Calculated properties

crystal	symmetry	system	functional	remark	static k value	lab value
fergusonite YNbO4	C2/c	uniaxial strain ∥ [001]: +1.5%	GGA-PBEsol	-	21.2	-
S2 Sn1	Fd-3m	ε = +2% along [110], all other strain components zero	r²SCAN	-	12.8	unstrained S2 Sn1 (P-3m1): static permittivity 17.8 (in the basal plane, infrared reflectivity)
ordered Sn0.2Si0.8C	I-4m2	biaxial ε∥ = -1.5%, (001) plane	GGA-PBE	doubtful	11.1	-
half-Heusler HfPtGe	F-43m	-	GGA-PBE	doubtful	21.1	-
Y2O3	Pbcn	-	GGA-PBE	-	20.5	Y2O3 (Ia-3): static permittivity 15 (gate dielectric)
Ga1 N4 Sc2 Y1	R3m	-	r²SCAN	-	49.8	-
2H-ZnSe	-	uniaxial strain ∥ [0001]: +1%	GGA-PBEsol	doubtful	10.1	unstrained ZnSe (zincblende, F-43m): static permittivity 9.2
B1 N1	F-43m	biaxial ε∥ = -2%, (001) plane	PBE+D4	-	6.7	unstrained B1 N1 (F-43m): static permittivity 6.8
ZrGeO4	I-4m2	-	GGA-PBE	-	14.5	-
WMoS4	P-6m2	+2% biaxial strain in the (0001) plane, other dimensions held	PBE+D3(BJ)	-	12.4	-
TiNF	F-43m	-	GGA-PBEsol	-	129.6	-
Al2S3	R-3c	+3% biaxial strain in the (0001) plane	GGA-PBE	-	17.7	-
ordered KBr0.5I0.5	P4/mmm	-	GGA-PBE	-	12.2	-
tetragonal BaTiO3	P4mm	+1.8% shear strain between [110] and [001]	GGA-PBEsol	-	60.9	unstrained BaTiO3 (P4mm): static permittivity 1200 (298 K)
F6 Li2 Zr1	P-31m	-	GGA-PBEsol	-	9.3	-
N2 Si1 Zn1	R3m	-	GGA-PBE	doubtful	11.4	-
B1 N2 Sc1	P3m1	-	GGA-PBE	-	254.8	-
Al3 As2 P1	P3m1	-	GGA-PBEsol	-	11.2	-
NaCl-type LiH	-	uniaxial strain ∥ [111]: -2%	DFT-LDA	-	13.9	unstrained LiH (Fm-3m): static permittivity 13.2 (298 K, lithium-6 isotope)
Al1 Ga1 In2 O6	P-6m2	+2% (11-20) biaxial strain, out-of-plane dimension fixed	GGA-PBEsol	-	12.6	-
ZrO2	P42/nmc	-	GGA-PBE	-	92.2	static permittivity 26 (tetragonal, ceramic, 298 K, at 100 kHz)
Mg1 S1	P63mc	biaxial ε∥ = -1.5%, (11-20) plane	GGA-PBEsol	-	6.7	unstrained Mg1 S1 (rock salt, Fm-3m): static permittivity 11
ordered Sn0.5Si0.5O2	Pnc2	-	GGA-PBEsol	-	16.4	-
2H delafossite AgInO2	-	-	GGA-PBEsol	doubtful	9.0	-
anatase-type SnO2	-	-	GGA-PBE	-	10.0	SnO2 (P42/mnm): static permittivity 9 (ceramic)
CaZn2S2Se	P3m1	-	GGA-PBEsol	-	9.3	-
Ga1 P1 Se4	I-4	biaxial ε∥ = -1.2%, (001) plane	GGA-PBE	-	10.3	-
ordered Al0.75In0.25N	Pm-3m	at 6 GPa	DFT-LDA	-	34.2	-
cotunnite HfO2	Pnma	at 1.5 GPa	GGA-PBE	-	27.6	HfO2 (phase not stated) at ambient pressure: static permittivity 25 (bulk value)
rhombohedral perovskite LaAlO3	-	+3% (11-20) biaxial strain, out-of-plane dimension fixed	DFT-LDA	-	32.9	unstrained LaAlO3 (rhombohedral perovskite, R-3c): static permittivity 23 (298 K)
orthorhombic BaI2	-	-	PBE+D3(BJ)	-	11.4	-
A-type La2O3	-	-	GGA-PBEsol	-	26.2	static permittivity 30 (approximate value)